Calculated properties

GaCl3 [C2/m] | rev-vdW-DF2 | magnetic moment 0.0 Bohr magnetons per atom
CaPd₂As₂ [I4/mmm, No. 139] | DFT (r2SCAN) | solar-weighted absorptance of a planar surface 48 % | Q_LSP (−ε′/ε″) at 633 nm 0.05 | reflectance R at λ = 633 nm 50 % | visible light transmittance of a film 10 nm thick 43 %
double perovskite tricalcium tungstate | DFT (r2SCAN) | volume 13 Å^3/atom [experimental value: volume 12.91 Å³/atom (diffraction)]
LiSrAs [Pnma, No. 62] | r²SCAN+rVV10 | lowest optical phonon frequency at Γ 76 cm-1 | highest phonon frequency at Γ with the non-analytical term correction 372 cm-1